1T-HfSe2 in P-3m1, #164, Nb at the Hf position, 1/9 substitution / LDA / calculated energy separation between the highest filled and lowest empty states 0.000 eV
ordered W0.5Mo0.5Te2 in Pmn21, #31 / r2SCAN+D3(BJ) / ΔH_f -0.2 eV/atom
beta-Si3N4 in P63/m, (0001) surface, 5.9 Å film / LAK (remark: doubtful: it includes the strain energy of another functional's geometry) / E_surf 2.9 J/m^2; vs experimental value: Si3N4 (phase not stated): mean surface energy 1.8 J/m² (clean powder surface)
CdHgSeTe in P3m1, #156 / LDA / Hill shear modulus 14.11 GPa / E_Hill 38.74 GPa / C11 70.11 GPa / C12 43.34 GPa / C13 36.29 GPa / C33 84.16 GPa
ordered Hf0.5Ti0.5Si in Pmn21, #31 / revPBE (remark: doubtful: it includes the strain energy of another functional's geometry) / ΔH_f -0.8 eV/atom
FeCo2Ni4 in R-3m, (11-20) surface, 3.7 Å film / PBEsol / E_surf 2.7 J/m^2
wurtzite AlP in P63mc, (10-10) surface, 16.7 Å film / PBEsol / EA 4.0 eV
Hf2ZrTiO8 in Pm, #6 / HSE06 / calculated max. energy gap near E_F 4.529 eV / calculated energy separation between the highest filled and lowest empty states 4.529 eV
ordered WS0.5Se1.5 in Pmn21, #31, neutral Se vacancy (site 2 of 3), periodic cell with 24 atoms / HSE06 / calculated max. energy gap near E_F 1.098 eV / calculated energy separation between the highest filled and lowest empty states 1.098 eV
TaNbAsP(100) surface in Imm2, #44, 5.1 Å thick film / r²SCAN / average DOS within approximately ±0.2 eV of the Fermi level 0.719 states/eV per atom
AuIn4(001) surface in Ccce, #68, 6.4 Å thick film / PBE+D3(BJ) / work function φ 4.0 eV
VS2 in P-3m1, #164, two-dimensional (2D) nanosheet, 3-layer stack / LDA (VWN) / average DOS within approximately ±0.2 eV of the Fermi level 0.674 states/eV per atom
Ge2CO2 in I-4m2, N substituting for O, under -0.5% of biaxial strain in the (001) plane (on the ordered crystal's own axes), 1 in 10 / LDA (remark: doubtful: it includes the strain energy of another functional's geometry) / substitutional energy 4.0 eV
AlTaTe4 in P2/m, #10, two-dimensional (2D) nanosheet, 2-layer stack / PBE+D3(BJ) / cleavage energy E_cl 0.5 J/m^2
cubic Mo4GaSe8 / LDA (remark: doubtful) / average DOS within approximately ±0.4 eV of the Fermi level 0.387 states/eV per atom
ordered Zr0.5Ti0.5O2(001) surface in P21, #4, 15.4 Å thick film / MACE-MPA-0 (machine-learned potential) / E_surf 2.1 J/m^2
tetragonal HfO2, F at the O position, doped with 12.5% fluorine and biaxially strained by -3% in the (001) plane / PBE (remark: doubtful) / total spin magnetic moment of the cell 0.254 μ_B / largest local spin magnetic moment μ_spin 0.026 μ_B
Pt2AgZn in Pmmm, #47, +1% (100) epitaxial strain, {100} in tetragonal indexing / r²SCAN / average DOS within approximately ±0.4 eV of the Fermi level 0.337 states/eV per atom
rhombohedral perovskite LaAlO3 / LDA / calculated electronic band gap 3.8 eV; vs experimental value: band gap 5.6 eV (single crystal, optical measurement)
Sc3InGa2N6 in Cm, #8 / PBEsol / calculated electronic band gap 1.3 eV
Ni2AuAg(010) surface in C2/m, #12, 5.5 Å thick film / LDA / work function φ 4.7 eV
SnSi2C3 in P3m1, #156, neutral C antisite on the Si site (site 2 of 2), supercell size: 24 atoms, reference: pure elements / MS2 (remark: doubtful: it includes the strain energy of another functional's geometry) / formation enthalpy 5.1 eV
SbAs7 in Pm, #6, neutral Sb antisite on the As site (site 5 of 7), 64-atom supercell, Sb-rich conditions / r2SCAN+D3(BJ) (remark: doubtful: it includes the strain energy of another functional's geometry) / formation enthalpy 0.2 eV
Hf4CN2 in I-4m2, neutral Hf vacancy (5-fold site), 35-atom cell, from the pure elements / PBE / formation enthalpy 4.2 eV
WMoSe2Te2 in P3m1, #156, Bi at the Se position (site 1 of 4), 1/16 substitution / optB86b-vdW (remark: doubtful: the moment doesn't fit the electron count, so bands are partly filled on this k-mesh) / total spin magnetic moment of the cell 0.674 μ_B / largest local spin magnetic moment μ_spin 0.150 μ_B
Sc3InN4 in P4/mmm, (110) surface, 9.1 Å film / LDA / ionisation energy 4.1 eV
NaLiNb2O6 in R3, #146, Hg at the Na position, 1/4 substitution / PBE (remark: doubtful: it includes the strain energy of another functional's geometry) / substitutional energy 4.7 eV
TiTaNbC3 in I4mm, neutral C vacancy (next to 1 Nb, 1 Ta and 4 Ti), 30-atom cell / r²SCAN / average outward movement of the atoms coordinating the defect site 0.127 angstrom / maximum change in position of a host atom 0.161 angstrom
WSeS in C2/m, sheet, 1 layer / PBE+D3(BJ) / cleavage energy E_cl 0.6 J/m^2
SrPb2Al3Ge3H3 in R3, #146 / r²SCAN / electron effective mass 0.20 m_0
ordered Si0.75Ge0.25 in P-4m2, #115 / PBEsol / mass density 3.136 g/cc / ⟨d_NN⟩ 2.372 angstrom / average distance from Ge to its 4 nearest neighbors 2.398 angstrom / average distance from Si to its 4 nearest neighbors 2.375 angstrom
ordered Hf0.25Zr0.75O2(001) surface in Immm, #71, 6.9 Å thick film / AM05 / ionisation energy 7.2 eV